Calculated properties

Formula & Space group & Case & Method & Result & expt. \\
\hline
AgZn & Pm-3m & on the lattice of AgCd & PET-OMat-S (machine-learned potential) & shear modulus (Hill average) 7.22 GPa; Young's modulus (Hill average) 19.83 GPa; elastic constant C11 26.91 GPa; elastic constant C12 25.52 GPa; elastic constant C44 20.83 GPa; Poisson's ratio (Hill average) 0.373 & unstrained AgZn (Pm-3m): C11 = 101.9 GPa (ultrasonic pulse-echo data of Matsuo 1980), C44 = 54.8 GPa (ultrasonic pulse-echo data of Matsuo 1980) \\
Pt2Pd2GeSi3 & Pm & - & PET-OMat-S (machine-learned potential) & shear modulus (Hill average) 56.08 GPa; Young's modulus (Hill average) 149.5 GPa; Poisson's ratio (Hill average) 0.333; longitudinal speed of sound in a polycrystal 4.712 km/s; transverse speed of sound in a polycrystal 2.356 km/s; elastic Debye temperature 314.8 K & - \\
PdRu3SiGe3 & Pm, #6 & - & SevenNet-0 (machine-learned potential) & shear modulus (Hill average) 35.33 GPa; Young's modulus (Hill average) 97.51 GPa & - \\
ScInAl2Se6 & R3 & - & MACE-MPA-0 (machine-learned potential) & shear modulus (Hill average) 24.00 GPa; Young's modulus (Hill average) 63.61 GPa; elastic constant C11 95.69 GPa; elastic constant C12 47.89 GPa; elastic constant C13 39.55 GPa; elastic constant C33 99.76 GPa & - \\
double perovskite Cs2NaLaCl6 & - & - & PET-MAD-S 1.6 (machine-learned potential) & shear modulus (Hill average) 10.31 GPa; Young's modulus (Hill average) 26.31 GPa; elastic constant C11 40.56 GPa; elastic constant C12 9.06 GPa; elastic constant C44 7.72 GPa; Poisson's ratio (Hill average) 0.276 & - \\
lonsdaleite (C) & P6_3/mmc, #194 & - & AM05 & shear modulus (Hill average) 528.6 GPa; Young's modulus (Hill average) 1140 GPa; elastic constant C11 1208 GPa; elastic constant C12 110.7 GPa; elastic constant C13 20.24 GPa & C (Fd-3m): shear modulus = 535.1 GPa (single crystal, 0 K); C (diamond, Fd-3m): Young's modulus = 1141 GPa (natural diamond) \\
CoIrNiSi6 & P3m1, #156 & - & MACE-MPA-0 (machine-learned potential) & shear modulus (Hill average) 44.44 GPa; Young's modulus (Hill average) 122.9 GPa; elastic constant C11 229.1 GPa; elastic constant C12 138.8 GPa; elastic constant C13 144.4 GPa; elastic constant C33 264.1 GPa & - \\
Co2Al & P-3m1, #164 & - & SevenNet-l3i5 (machine-learned potential) & shear modulus (Hill average) 67.22 GPa; Young's modulus (Hill average) 183.3 GPa; elastic constant C11 366.7 GPa; elastic constant C12 166.6 GPa; elastic constant C13 148.2 GPa; elastic constant C33 355.5 GPa & - \\
ZrCo6Ge4Si2 & P-6m2, #187 & - & PET-OMat-S (machine-learned potential) & shear modulus (Hill average) 101.2 GPa; Young's modulus (Hill average) 255.2 GPa; elastic constant C11 300.0 GPa; elastic constant C12 96.38 GPa; elastic constant C13 96.19 GPa; elastic constant C33 447.2 GPa & - \\
CoNi2Cu2 & R-3m, #166 & - & EAM (force field) & shear modulus (Hill average) 69.06 GPa; Young's modulus (Hill average) 178.9 GPa; elastic constant C11 266.8 GPa; elastic constant C12 101.4 GPa; elastic constant C13 76.06 GPa; elastic constant C33 272.1 GPa & - \\
cubic perovskite CsMgF3 & - & - & WC & shear modulus (Hill average) 40.40 GPa; Young's modulus (Hill average) 101.5 GPa; elastic constant C11 107.5 GPa; elastic constant C12 50.35 GPa; elastic constant C44 50.93 GPa & - \\
half-Heusler YPdBi & F-43m & - & PET-MAD-S 1.6 (machine-learned potential) & shear modulus (Hill average) 37.00 GPa; Young's modulus (Hill average) 96.87 GPa; elastic constant C11 123.9 GPa; elastic constant C12 64.97 GPa; elastic constant C44 43.09 GPa; Poisson's ratio (Hill average) 0.309 & - \\
Ga2AlSb3 & P3m1, #156 & - & DFT-PBE & shear modulus (Hill average) 28.37 GPa; Young's modulus (Hill average) 70.48 GPa; elastic constant C11 87.64 GPa; elastic constant C12 26.96 GPa; elastic constant C13 21.91 GPa; elastic constant C33 93.52 GPa & - \\
cubic K2HfCl6 & - & - & DFT-PBEsol & shear modulus (Hill average) 8.63 GPa; Young's modulus (Hill average) 22.17 GPa; elastic constant C11 24.83 GPa; elastic constant C12 13.29 GPa; elastic constant C44 11.31 GPa & - \\
WVSi & I4mm & - & PET-OMat-S (machine-learned potential) & shear modulus (Hill average) 83.90 GPa; Young's modulus (Hill average) 222.8 GPa; elastic constant C11 304.5 GPa; elastic constant C12 152.5 GPa; elastic constant C13 164.8 GPa; elastic constant C33 385.4 GPa & - \\
ceria (CeO2) & - & - & SevenNet-l3i5 (machine-learned potential) & shear modulus (Hill average) 66.45 GPa; Young's modulus (Hill average) 176.6 GPa; elastic constant C11 318.5 GPa; elastic constant C12 98.55 GPa; elastic constant C44 46.85 GPa; Poisson's ratio (Hill average) 0.329 & shear modulus = 82.7 GPa (cubic fluorite, ceramic, ultrasonic shear sound speed and XRD density), Young's modulus = 215 GPa (polycrystal, nanoindentation), C11 = 403 GPa (fluorite, single crystal, 298 K), C12 = 105 GPa (Brillouin scattering), C44 = 60 GPa (fluorite, single crystal, 298 K), Poisson's ratio = 0.3 (fluorite) \\